According to HSE, MgPo (#186) has an E_f of -0.79 eV per atom.

According to GGA-PBEsol, LaBe₂Al (#160) has an E_f of -0.08 eV per atom.

According to r²SCAN, ZrPtGe (#216) has an E_f of -1.12 eV per atom.

At the r²SCAN level, cubic perovskite SrGeO₃ shows an E_f of -2.44 eV per atom.

At the r2SCAN+rVV10 level, LaCoC2 (Amm2) shows an E_f of -0.30 eV per atom.

According to r²SCAN, ThPd₂ (#139) has an E_f of -0.91 eV per atom.

At the r²SCAN level, K₃InF₆ (#148) shows an E_f of -2.99 eV per atom.

At the r2SCAN+rVV10 level, Mg₃NbON₃ (#221) shows an E_f of -1.66 eV per atom.

At the r²SCAN level, Rb₂CdGeO₄ (#82) shows an E_f of -1.74 eV per atom.

According to r²SCAN, Sc₆Rh₃₀Ge₁₉ (#147) has an E_f of -0.73 eV per atom.

At the r²SCAN level, HfCoSi (#62) shows an E_f of -0.80 eV per atom.

According to r2SCAN+rVV10, NbMoSi4 (P4/mmm) has an E_f of -0.47 eV per atom.

According to optB86b-vdW, 1T'-TaTe₂ (#12) has an E_f of -0.35 eV per atom.

At the r²SCAN level, Ni₅Be₂H₂ (#139) shows an E_f of -0.20 eV per atom.

According to r2SCAN+rVV10, K₃TaSe₄ (#62) has an E_f of -1.32 eV per atom.

According to r²SCAN, Ba₂SeO₅ (#107) has an E_f of -2.07 eV per atom.

According to r²SCAN, NASICON-type NaTi₂(AsO₄)₃ has an E_f of -2.10 eV per atom.

According to r²SCAN, CdIn3 (R-3m) has an E_f of 0.01 eV per atom.

At the r²SCAN level, Pt₂Si (#225) shows an E_f of -0.76 eV per atom. In the lab, Pt2Si (I4/mmm) shows a formation enthalpy of -213.4 kJ/mol.

At the r²SCAN level, Tl₂Te₃ (#62) shows an E_f of -0.23 eV per atom. Experimentally, Tl2Te3 (C2/c) has a formation enthalpy of -90.2 kJ/mol, or -0.187 eV per atom (at 298 K, by electromotive force measurements).

According to r2SCAN+rVV10, MgZr₂CF₄ (#166) has an E_f of -2.95 eV per atom.

According to r²SCAN, L21 Ni₂MnGa has an E_f of -0.38 eV per atom. In experiments on it, the formation enthalpy is -119.2 kJ/mol (298 K, direct reaction calorimetry).

At the r2SCAN+rVV10 level, SiNBr (#29) shows an E_f of -1.15 eV per atom.

According to r²SCAN, Rh3ZnAl2 (P4/mmm) has an E_f of -0.98 eV per atom.